Calculated properties

* rhombohedral CdSnS2 (R3m): rev-vdW-DF2 E_form -0.4 eV/atom
* monoclinic Y4HfZrSi2O14 (Cm): GGA-PBEsol computed bandgap energy 4.7 eV
* AuCuSn2 (P-6m2), (11-20) surface, 4.2 Å film: GGA-PBEsol WF 4.4 eV
* CoSi, (001)-oriented film, thickness ≈ 9 Å: GGA-PBE a-axis length 4.429 Å, unit-cell parameter b 4.429 Å, mean nearest-neighbour distance 2.309 Å, thickness d from the bottommost to the topmost atom 7.351 Å
* hexagonal Pt6Si2Ge (P-6): LAK computed bandgap energy 0.0 eV
* BiSbSeTe2 (Pm), sheet, 1 layer: rev-vdW-DF2 E_form -0.2 eV/atom
* orthorhombic ordered PtGe0.5Si0.5 (010) (Pmc2_1), 6.0 Å thick: GGA-PBE N(E) within ~0.2 eV of EF 0.540 states/eV per atom
* trigonal LiAg2 (P-3m1), neutral Li antisite on the Ag site (LiAg), Li-rich limit, 27-atom supercell: MACE-MPA-0 (machine-learned potential) E_f -0.5 eV
* rhombohedral Sn3S5Se (R3), 2D form, thickness of 2 layers: HSE06@PBE (remark: doubtful) electron affinity (EA) 5.1 eV
* monoclinic Sn2Ge2SSe3 (Pm): rev-vdW-DF2 (remark: doubtful) conduction-band effective mass 0.29 mₑ
* orthorhombic Sb2Se3 (Pnma), 2D form, thickness of 2 layers: HSE06@PBE ionization energy 5.2 eV; vs experiment: Sb2Se3 (orthorhombic, Pbnm setting, Pnma): ionisation energy = 5.13 eV ((100) face, XPS valence band edge and secondary electron cut-off)
* Sn2GeSi (R3m): GGA-PBEsol lowest optical phonon frequency at Γ (imaginary shown as negative) 43.29 cm^-1
* tetragonal ordered Hf0.5Zr0.5O2 (001) (P-42_1m), 6.4 Å thick: GGA-PBEsol ionization energy 6.4 eV
* tetragonal SrCaTi2O6 (I-42m): rigid-ion Morse (force field) average volume per atom 12 Å^3/atom
* trigonal Pd3P2S8 (P-3m1), substitutional Si on the P site (SiP), substituted fraction x = 1/4: r2SCAN+D3(BJ) (remark: doubtful: the moment doesn't fit the electron count, so bands are partly filled on this k-mesh) net spin magnetization integrated over the cell 0.778 μB, highest spin moment of any atom 0.162 μB
* 3R-MoS2, 2D form, thickness of 2 layers: SevenNet-0+D3(BJ) (machine-learned potential) energy of cleavage 0.5 J m-2
* orthorhombic BiSbSe3 (100) (Pnma), 5.8 Å thick: HSE06@PBE computed bandgap energy 1.4 eV
* AlTaO4 (C2/c), (010) surface, 10.0 Å film: GGA-PBE (remark: doubtful: it includes the strain energy of another functional's geometry) specific surface energy 1.5 J m-2
* rocksalt NaBr (110), 10.5 Å thick: r²SCAN electron affinity (EA) 1.8 eV; vs experiment: NaBr (Fm-3m): electron affinity = 0.4 eV (experimental parameter quoted from the review by Poole et al.)
* rhombohedral GaBAs2 (R3m), substitutional Al on the Ga site (AlGa), substituted fraction x = 1/7: GGA-PBEsol substitution energy -0.1 eV
* trigonal ScInGaN3 (11-20) (P3m1), 4.8 Å thick: GGA-PBEsol specific surface energy 2.2 J m-2
* orthorhombic HfZrTiN3 (Imm2): r²SCAN N(E) within ~0.2 eV of EF 0.370 states/eV per atom
* monoclinic WMoC (001) (P2_1/c), 6.1 Å thick: PET-MAD-S 1.6 (machine-learned potential) specific surface energy 3.3 J m-2
* orthorhombic CoNi3O4 (Cmmm), substitutional Ga on the Co site (GaCo), substituted fraction x = 1/4: r²SCAN (remark: doubtful: it includes the strain energy of another functional's geometry) substitution energy -1.9 eV
* orthorhombic W2NbVO8 (Cmm2): GGA-PBE average volume per atom 11 Å^3/atom
* HgZnSSe (R3m), (11-20) surface, 8.1 Å film: HSE06@PBE computed bandgap energy 2.1 eV
* tetragonal CsRb2Ga9 (I-4m2): rSCAN (remark: doubtful: it includes the strain energy of another functional's geometry) RbGa3–CsGa3 mixing energy (I-4m2 endmembers as reference) 3.446 meV atom⁻¹
* CuInTe2 (C2/m), (010) surface, 6.2 Å film: GGA-PBE N(E) within ~0.2 eV of EF 0.798 states/eV per atom
* monoclinic Rb3InS3 (C2/m), neutral In vacancy (VIn), cell size N_atoms = 28: GGA-PBEsol average outward breathing displacement of the defect's nearest neighbours -0.128 Å, greatest distance moved by any host atom 1.144 Å
* CdBrI, 2D form, biaxially strained in-plane by -0.8%: GGA-PBEsol (remark: doubtful) ionization energy 6.4 eV
* 2H beta-GaSe, 2D form, thickness of 3 layers: r2SCAN+D3(BJ) electron affinity (EA) 3.7 eV; vs experiment: GaSe (phase not stated): electron affinity = 3.35 eV
* rhombohedral ZnSiN2 (11-20) (R3m), 7.6 Å thick: GGA-PBE electron affinity (EA) 4.2 eV